r2SCAN gives AgCuInGaTe4 in I-4 a formation energy of -0.35 eV per atom.
r2SCAN+rVV10 gives Cu2GeTeS2 in Imm2 a magnetic moment of 0.00 μB per atom.
phonons alone in r2SCAN, at 300 K predicts that Mg2Cu3Si in P6_3/mmc has a mean free path of electrons at 300 K in r2SCAN, with any correction for spin-orbit coupling of 21.8 nm and a phonon-limited resistivity at 300 K in r2SCAN, with any correction for spin-orbit coupling of 7.09 μΩ cm.
r2SCAN gives Zr6Cu7Zn16 in Fm-3m a formation energy of -0.28 eV per atom.
derived from AMSET without the carriers' screening of phonons (r2SCAN's bands fitted to HSE06's, with spin-orbit coupling), and from the phonons' Boltzmann equation (r2SCAN+rVV10) gives Lu2CdSe4 in Fd-3m a peak figure of merit with holes at 600 K for the lattice scaled from 300 K of 0.177.
r2SCAN, quasi-harmonic to first order predicts that FeSiB in Cmcm has a mean linear thermal expansion at 300 K by r2SCAN of 10.4 10⁻⁶/K, a mean linear thermal expansion from 300 to 1000 K by r2SCAN of 11.8 10⁻⁶/K, a mean Grüneisen parameter at 300 K by r2SCAN of 1.45 and a thermal pressure coefficient at 300 K by r2SCAN of 4.75 MPa/K.
r2SCAN-L gives LaF3 (lanthanum fluoride) in P6_3/mmc (element: F) a change of ¹⁹F's shielding with volume of 0.22 ppm per % and a largest span of ¹⁹F's shielding of 160 ppm.
HSE06 gives wurtzite-stannite copper zinc germanium sulfide in Pmn2_1 a formation energy of -0.58 eV per atom.
r2SCAN+rVV10 gives MgBe2Se3 in Cc a lattice thermal conductivity in its best direction at 300 K by the Boltzmann equation in r2SCAN of 20.19 W/(m K).
r2SCAN predicts that Ba2Rh2Sn in C2/c has a magnetic moment of 0.00 μB per atom.
Measurements on Ba2TiOF6 (Cc) find a volume of 15.49 Å³/atom (diffraction). r2SCAN+U+rVV10 predicts that Ba2TiOF6 in Cc has a volume of 16.6 Å³ per atom.
r2SCAN predicts that Tb7Cu3Te12 in P31m has a density of 6.71 g/cm³ and an energy above competing phases of 34 meV/atom.
r2SCAN gives the HfTaAlC (10-11) surface in P6_3mc a surface energy of 2.33 J/m².
r2SCAN gives Bi3SbO7 in P-1 an electronic permittivity by r2SCAN of 5.29.
Measurements on MoO3 (orthorhombic alpha, Pnma) find a highest zone-centre phonon of 994 cm⁻¹ (powder, micro-Raman). HSE06 predicts that MoO3 (molybdenum trioxide) in Pbcn (remark: without LO-TO splitting) has a highest zone-center phonon of 1080 cm⁻¹.
Boltzmann equation in r2SCAN predicts that BiSc3(BO3)4 in R3 (temperature: 300) has a mean lattice thermal conductivity at 300 K by the Boltzmann equation in r2SCAN of 3.42 W/(m K), a lattice thermal conductivity in its worst direction at 300 K by the Boltzmann equation in r2SCAN of 3.33 W/(m K), a ratio of the best direction's lattice thermal conductivity to the worst's at 300 K by the Boltzmann equation in r2SCAN of 1.08, a mean width of the phonons, as a share of their frequency, in r2SCAN at 300 K of 2.2 % and a share of the lattice thermal conductivity that is tunnelling between modes at 300 K by the Boltzmann equation in r2SCAN of 17.28 %.
r2SCAN predicts that NdNiGe2 in Cmcm (remark: 4f moments left out) has a magnetic moment of 0.00 μB per atom.
DD-RSH-CAM with spin-orbit coupling predicts that Li2Ga2GeS6 in Fdd2 has a calculated excess of the least direct gap over the band gap by DD-RSH-CAM of 0.01 eV.
r2SCAN+U gives Cu3W2O9 in Pnma a shear modulus of 30 GPa and a Young's modulus of 75 GPa.
r2SCAN predicts that Ba6IrO2 in C2/m (remark: the magnetic order is undecided) has a largest atomic moment of 0.03 μB, a magnetisation of 0.02 T and a size of the spin polarisation at Fermi level of 21 %.
r2SCAN predicts that Nb9Mo7 in P4/mmm (spin-orbit: if heavy) has a resistivity at 300 K of a square wire 8 nm wide in r2SCAN, with any correction for spin-orbit coupling of 14.7 μΩ cm.
Boltzmann equation in r2SCAN, with Li's mass set to 107.9 predicts that chalcopyrite lithium aluminum telluride (temperature: 300, mass of: Li, mass: 107.9) has a share of the lattice thermal conductivity that is tunnelling between modes at 300 K by the Boltzmann equation in r2SCAN, with one element's mass changed of 2.66 %, a share of the heat-carrying phonons' scattering that is by four-phonon collisions at 300 K by the Boltzmann equation in r2SCAN, with one element's mass changed of 12.6 %, a free path beyond which half of the heat is carried at 300 K by the Boltzmann equation in r2SCAN, with one element's mass changed of 113.9 nm, a lattice thermal conductivity along a at 300 K by the Boltzmann equation in r2SCAN, with one element's mass changed of 2.66 W/(m K), a lattice thermal conductivity along b at 300 K by the Boltzmann equation in r2SCAN, with one element's mass changed of 2.66 W/(m K) and a lattice thermal conductivity along c at 300 K by the Boltzmann equation in r2SCAN, with one element's mass changed of 3.02 W/(m K).
r2SCAN predicts that Nb3Au2 in I4/mmm has a formation energy of -0.19 eV per atom.
r2SCAN gives the (001) surface of Rb2MoO4 in C2/m a surface energy of 0.21 J/m².
HSE06 with spin-orbit coupling gives α-germanium selenide in Pnma an excess of the least direct gap over the band gap by HSE06 with spin-orbit coupling of 0.00 eV and a narrowing of HSE06's band gap by spin-orbit coupling of 0.03 eV.
r2SCAN+rVV10 gives TiTeS in P3m1 a shear modulus of 22 GPa and a Young's modulus of 53 GPa.
Boltzmann equation in r2SCAN+rVV10, with Be's mass set to 65 predicts that MgBe2Te3 in Cc (temperature: 300, mass of: Be, mass: 65.0) has a share of the lattice thermal conductivity that is tunnelling between modes at 300 K by the Boltzmann equation in r2SCAN, with one element's mass changed of 1.00 %, a share of the heat-carrying phonons' scattering that is by four-phonon collisions at 300 K by the Boltzmann equation in r2SCAN, with one element's mass changed of 9.0 %, a free path beyond which half of the heat is carried at 300 K by the Boltzmann equation in r2SCAN, with one element's mass changed of 120.1 nm, a lattice thermal conductivity along a at 300 K by the Boltzmann equation in r2SCAN, with one element's mass changed of 10.50 W/(m K), a lattice thermal conductivity along b at 300 K by the Boltzmann equation in r2SCAN, with one element's mass changed of 9.96 W/(m K) and a lattice thermal conductivity along c at 300 K by the Boltzmann equation in r2SCAN, with one element's mass changed of 10.48 W/(m K).
derived from AMSET without the carriers' screening of phonons (r2SCAN's bands fitted to HSE06's, with spin-orbit coupling), and from the phonons' Boltzmann equation (r2SCAN) gives chalcopyrite silver gallium telluride a peak figure of merit with holes at 600 K for the lattice scaled from 300 K of 0.76.
r2SCAN gives the ZrCuSiAs-type LaMnAsO (114) surface (remark: perhaps lowered by a distortion) a surface energy of 1.45 J/m².
r2SCAN gives Na2GeO3 in Cmc21 a lattice thermal conductivity in its best direction at 300 K by the Boltzmann equation in r2SCAN of 6.18 W/(m K).
Measurements on Pt (Fm-3m) find a shear modulus of 60.8 GPa (293 K) and a Young's modulus of 170 GPa (fcc). r2SCAN gives Pt (platinum) a shear modulus of 50 GPa and a Young's modulus of 142 GPa.
r2SCAN predicts that the (321) surface of La4Ge2Bi in I-42d has a surface energy of 0.87 J/m².